| compound | experimental value | method | P-wave velocity [km s⁻¹] | v<sub>T</sub> [km s⁻¹] | Debye temperature (Θ<sub>D</sub>) [K] |
|---|---|---|---|---|---|
| rhombohedral boron carbide | longitudinal speed of sound = 13.7 km/s (ceramic), transverse speed of sound = 8540 m/s (300 K), Debye temperature = 1300 K (rhombohedral) | revPBE | 13.6 | 8.46 | 1412 |
| Ir3Ge7-type molybdenum antimonide | Debye temperature = 283 K (polycrystal, calorimetric, relaxation calorimetry) | optB86b-vdW | 4.69 | 2.54 | 300 |